When cubic Laves phase HfZn2 is calculated with DFT (LDA), the formation energy is -0.26 eV atom⁻¹.

We ran DFT-HSE06 on Gd-211 (Gd-211) and found that its formation energy is -2.74 eV atom⁻¹.

We ran revTPSS on Zr2Ga [I4/mcm] and found that its formation energy is -0.55 eV atom⁻¹. Measurements on it find a formation enthalpy of -160 kJ/mol (give or take 0.022, by direct synthesis calorimetry).

When Sr2AlNbO6 [Fm-3m] is calculated with r²SCAN+D4, the formation energy is -3.34 eV atom⁻¹.

We ran HSE06, corrected for spin-orbit coupling on Ta5Ge3 [I4/mcm] and found that its formation energy is -0.51 eV atom⁻¹.

We ran PBE0 on beryllium hexaaluminate (BeAl6O10) [P21/c] and found that its formation energy is -3.14 eV atom⁻¹. Experiment gives BeAl6O10 (phase not stated) a formation enthalpy of -3.4248 eV/atom (298 K).

We ran r²SCAN-L on dinickel boride (Ni2B) [I4/mcm] and found that its formation energy is -0.25 eV atom⁻¹. Measurements on it find a formation enthalpy of -0.22 eV/atom (tetragonal, 298 K).

We ran PBE+D3 on PtHg2 [P4/mmm] and found that its formation energy is -0.03 eV atom⁻¹. Experiment gives it a formation enthalpy of -5.5 kcal/mol, or -0.0795 eV/atom.

When HoAu3 [Pmmn] is calculated with rev-vdW-DF2, the formation energy is -0.77 eV atom⁻¹.

We ran HSE06+D3 on LiBa4Ga5Se12 [P-421c] and found that its formation energy is -1.45 eV atom⁻¹.

When CsCl-type LuPd [Pm-3m] is calculated with r²SCAN0, the formation energy is -1.03 eV atom⁻¹.

We ran DFT-PBE on YCl3 [C2/m] and found that its formation energy is -2.36 eV atom⁻¹. In the lab, it shows a formation enthalpy of -2.606 eV/atom (298 K, solution calorimetry in 4 N HX).